Computed values

| compound | symmetry | system | experiment | method | remark | result |
|---|---|---|---|---|---|---|
| rhombohedral CoIn₂TiO₆ | R3 | +0.75% (0001) biaxial strain | - | PBEsol | - | lattice constant a 5.325 angstrom; c-axis length 13.90 angstrom; density ρ 6.310 g/cm³; average nearest-neighbour interatomic distance 1.991 angstrom; shortest Ti nearest-neighbour distance 1.907 angstrom; longest Ti–neighbour distance in the first coordination sphere 2.087 angstrom |
| orthorhombic Ti₅VAg₈ | Cmmm | - | - | PBEsol | not the ground state | lattice constant a 4.632 angstrom; b 21.27 angstrom; c-axis length 4.632 angstrom; density ρ 8.393 g/cm³; average nearest-neighbour interatomic distance 2.755 angstrom; shortest Ti nearest-neighbour distance 2.742 angstrom |
| monoclinic hafnium triselenide (HfSe₃) | P2₁/m | -1% uniaxial deformation along [100] | HfSe3 (P21/m): a = 5.379 Å (295 K, powder X-ray diffraction, on the paper's own axes) | HSE06+D3 | - | lattice constant a 5.314 angstrom; b 3.714 angstrom; c-axis length 9.610 angstrom; density ρ 7.333 g/cm³; average nearest-neighbour interatomic distance 2.521 angstrom; shortest Se nearest-neighbour distance 2.342 angstrom |
| Sc2GaSb | Cmcm | -2.4% uniaxial strain along [001] | - | r²SCAN | - | lattice constant a 4.200 angstrom; b 21.90 angstrom; c-axis length 3.927 angstrom; density ρ 5.174 g/cm³; average nearest-neighbour interatomic distance 2.790 angstrom; longest Sc–neighbour distance in the first coordination sphere 3.227 angstrom |